Nd2Ni2Cd (P4/mbm): calculated and measured properties

Lattice constant a: calculated: DFT (PBE) 7.478 Å | experiment: 7.509 Å (single crystal, single-crystal X-ray diffraction)
Lattice constant c: calculated: DFT (PBE) 3.869 Å | experiment: 3.783 Å (diffraction)
Volume: calculated: DFT (r2SCAN) 21.35 Å³/atom; DFT (PBE) 21.63 Å³/atom | experiment: 21.33 Å³/atom (diffraction)